Benchmark for Am (Fm-3m)

Volume
- lab: 29.30 Å³/atom (diffraction)
- calculated, r2SCAN: 33.74 Å³/atom

Band gap
- lab: 0 eV (a metal, no gap)
- calculated, r2SCAN: 0.00 eV

Density
- lab: 13.77 g/cm³ (fcc)
- lab: 13.65 g/cm³ (β, cubic)
- lab: 13.78 g/cm³ (ccp)
- calculated, r2SCAN: 11.96 g/cm³